DFT results

Task: estimate the DFT (PBEsol) result for a cubic PdSe$_{2}$(111) slab (3.6 Å thick).
Answer: E$_{vac}$ − E$_{F}$ 5.18 eV
In the lab, PdSe2 (puckered pentagonal layered, Pbca) shows a work function of 4.88 eV (film, 20 layers, Kelvin probe force microscopy).

Task: estimate the DFT-LDA result for a Cr$_{3}$GeN(100) slab (P$\bar{4}$2$_{1}$m) (7.9 Å thick) (remark: doubtful).
Answer: E$_{vac}$ − E$_{F}$ 3.59 eV

Task: estimate the DFT (PBE) result for an antimony substitutional on molybdenum (Sb$_\text{Mo}$) in a sheet of MoS$_{2}$ (substitution level 1/12).
Answer: E$_{vac}$ − E$_{F}$ 5.63 eV

Q: What does DFT-LDA give for a (10$\bar{1}$0) slab of InAg$_{3}$ (≈8 Å thick, In → Au substitution at the outermost In sites)?
A: The E$_{vac}$ − E$_{F}$ is 4.97 eV.

Task: estimate the DFT (PBEsol) result for the (11-20) surface of Co3Ge2 (P-6m2) (7.8 Å film).
Answer: E$_{vac}$ − E$_{F}$ 4.92 eV

Q: What does DFT (PBEsol) give for a bromine substitutional on tellurium (Br$_\text{Te}$) in a sheet of InTe (substitution level 1/18) (remark: doubtful)?
A: The E$_{vac}$ − E$_{F}$ is 3.87 eV.

Task: estimate the DFT-LDA result for a sheet of 3R-NbS2 (R3m) (1 layer).
Answer: E$_{vac}$ − E$_{F}$ 6.32 eV

Q: What does DFT (PBE) give for the (010) surface of TaWO4 (Cmmm) (10.6 Å film)?
A: The E$_{vac}$ − E$_{F}$ is 4.47 eV.

Task: estimate the r2SCAN meta-GGA result for a PbK$_{2}$PCl(100) slab (Cmmm) (9.8 Å thick) (remark: doubtful).
Answer: E$_{vac}$ − E$_{F}$ 2.80 eV

Q: What does DFT (PBE) give for a (100)-oriented surface of tetragonal NbWCr2N2 (P4/nmm, No. 129) (6.0 Å film) (remark: doubtful)?
A: The E$_{vac}$ − E$_{F}$ is 4.20 eV.

Task: estimate the DFT (PBEsol) result for a fcc Cu(001) slab (3.6 Å thick).
Answer: E$_{vac}$ − E$_{F}$ 4.85 eV
Experiment gives the (001) surface of Cu (Fm-3m) a work function of 4.6 eV (single crystal, (001) face).

Task: estimate the DFT-LDA result for a 2D slab of FeSe (P4/nmm) (2-layer-thick film) (remark: doubtful).
Answer: E$_{vac}$ − E$_{F}$ 4.60 eV
Experimentally, FeSe (P4/nmm) has a work function of 5.05 eV (on the (001) face, by laser photoemission, on a cleaved crystal).